Ba2SiTeSe3 (P21/m) / r2SCAN / electron effective mass 0.61 m_e
C5H4Br2OS2 (C2/c), at 4 GPa / optB88-vdW / theoretical band gap 2.08 eV
MgLa₃N (Pmmm), -3% biaxial strain parallel to (010) / HSE06 / density of states within about 0.2 eV of the Fermi level 0.836 states/eV per atom / energy relative to the unstrained cell 11.05 meV/atom / mean in-plane stress, positive in tension -2.060 GPa
AuCl₃ (P2₁/c) / OFR2 / onset of strong absorption (10 per μm) 1.696 eV / reflectance at 589 nm 27.91 % / refractive index at 589 nm 2.407 / extinction coefficient at 589 nm 1.323 / refractive index at 193 nm 1.791 / extinction coefficient at 193 nm 0.315
TiPdPb (F4̄3m) / PET-OMat-S+D3(BJ) (machine-learned potential) / longitudinal speed of sound in a polycrystal 4.327 km/s / transverse speed of sound in a polycrystal 2.101 km/s / elastic Debye temperature 258.2 K
Sr₂AuP (R3m), in the Ba₂AuP lattice / HSE06 / electron effective mass 0.45 m_e
NaCrSe₂ (P3̄m1), 3 GPa / DSH / magnetic moment 0.75 μB/atom [experiment: NaCrSe2 (R-3m) at ambient pressure: saturation moment per atom = 0.75 μB (single crystal, in a saturating field, 2 K, SQUID magnetometry)]
Pd₆NiBi (P4/mmm), -1% uniaxial strain parallel to [001] / LDA / energy relative to the unstrained cell 0.060 meV/atom / uniaxial stress, positive in tension -0.453 GPa